{"compound": "Hf2N2S", "space_group": "P-3m1, no. 164", "method": "HLE17", "calculated minimum direct band gap [eV]": 2.399}
{"compound": "Ca4Se5Sr2Te", "space_group": "C2, no. 5", "system": "applied [100]–[010] shear of +3.38%", "method": "evGW0@r²SCAN", "calculated minimum direct band gap [eV]": 4.307}
{"compound": "Ba6STeSe4", "space_group": "C2/m", "method": "AM05", "calculated minimum direct band gap [eV]": 2.102}
{"compound": "HfNa2O6Te", "space_group": "R-3, no. 148", "method": "DFT (PBEsol)", "calculated minimum direct band gap [eV]": 3.020}
{"compound": "Cs2NaO9Ta3", "space_group": "P-3m1, no. 164", "method": "HSE06 hybrid DFT", "calculated minimum direct band gap [eV]": 3.327}
{"compound": "BaZnPt2O6", "space_group": "Amm2", "method": "HSE06 hybrid DFT", "calculated minimum direct band gap [eV]": 2.551}
{"compound": "F6IrLu", "space_group": "R-3, no. 148", "method": "r2SCAN meta-GGA", "calculated minimum direct band gap [eV]": 2.959}
{"compound": "Ag2ZnSiO4", "space_group": "Pc", "system": "+0.5% uniaxial strain along [001]", "method": "HSE12", "calculated minimum direct band gap [eV]": 2.817, "strain energy [meV per atom]": 0.067, "axial stress under uniaxial loading (tensile positive) [GPa]": 0.358}
{"compound": "ordered Mg0.25Cd0.25Zn0.5Te", "space_group": "P-42m, no. 111", "method": "GW (G0W0@HSE06)", "calculated minimum direct band gap [eV]": 2.577}
{"compound": "Cs2Pd2PtSe4", "space_group": "Fmmm, no. 69", "system": "under biaxial strain of -0.75% in the (010) plane", "method": "AM05", "calculated minimum direct band gap [eV]": 1.160}
{"compound": "AlP", "space_group": "P4_2/mnm, no. 136", "system": "-3% axial strain in the [001] direction", "method": "HSE06 hybrid DFT", "calculated minimum direct band gap [eV]": 3.125, "experimental value": "unstrained AlP (zincblende, F-43m): smallest direct gap = 3.63 eV (at zone centre, extrapolated to 0 K)"}
{"compound": "ordered In0.5Al0.5P0.25As0.75", "space_group": "P-4m2, no. 115", "method": "DD-r²SCANH", "calculated minimum direct band gap [eV]": 1.917}
{"compound": "In2N4ScY", "space_group": "P4mm, no. 99", "system": "under biaxial strain of +1% in the (001) plane", "method": "HSE06 hybrid DFT", "calculated minimum direct band gap [eV]": 1.740, "strain energy [meV per atom]": 2.287, "mean in-plane stress (negative in compression) [GPa]": 2.812}
{"compound": "AgAsGa2Te2", "space_group": "I-4m2, no. 119", "method": "HSE06 hybrid DFT", "calculated minimum direct band gap [eV]": 0.650, "directionally averaged hole effective mass (harmonic mean) [m₀]": 0.155}
{"compound": "ordered Mg0.25Zn0.75O", "space_group": "R-3m, no. 166", "method": "HLE16", "calculated minimum direct band gap [eV]": 3.155, "experimental value": "Mg0.25Zn0.75O (alloy, wurtzite, P63mc): band gap = 3.8 eV (film, 300 K, optical absorption)"}
{"compound": "cubic AsB", "space_group": "F-43m, no. 216", "system": "+2% axial strain along [001] at fixed cross-section", "method": "evGW0@r²SCAN", "calculated minimum direct band gap [eV]": 4.187, "experimental value": "unstrained AsB (zinc blende, F-43m): smallest direct gap = 4.12 eV (300 K, spectroscopic ellipsometry)"}
{"compound": "Sn4SSe7", "space_group": "P3m1", "method": "r2SCAN meta-GGA", "calculated minimum direct band gap [eV]": 1.224}
{"compound": "CaTe", "space_group": "P6_3/mmc, no. 194", "method": "RS-DDH", "calculated minimum direct band gap [eV]": 3.087}
{"compound": "Ge3SeTe2", "space_group": "Immm, no. 71", "method": "HSE06 hybrid DFT", "calculated minimum direct band gap [eV]": 0.420}
{"compound": "ordered CoPSe0.25S0.75", "space_group": "R3, no. 146", "system": "under biaxial strain of -1.2% in the (10-10) plane", "method": "GW (G0W0@r²SCAN)", "calculated minimum direct band gap [eV]": 1.989}
{"compound": "ordered Hg0.75Zn0.25Se0.75Te0.25", "space_group": "Pm, no. 6", "method": "HISS", "calculated minimum direct band gap [eV]": 0.662, "directionally averaged hole effective mass (harmonic mean) [m₀]": 0.145}
{"compound": "Cu2S3SeSnZn", "space_group": "P1, no. 1", "system": "+2% axial strain along [010] at fixed cross-section", "method": "r²SCAN+SOC", "calculated minimum direct band gap [eV]": 0.311}
{"compound": "InAl3Sb4", "space_group": "Pmm2", "method": "r2SCAN meta-GGA", "calculated minimum direct band gap [eV]": 1.419}
{"compound": "CaC2-type BaO2", "system": "+1.5% axial strain in the [001] direction", "method": "HSE06 hybrid DFT", "calculated minimum direct band gap [eV]": 3.805}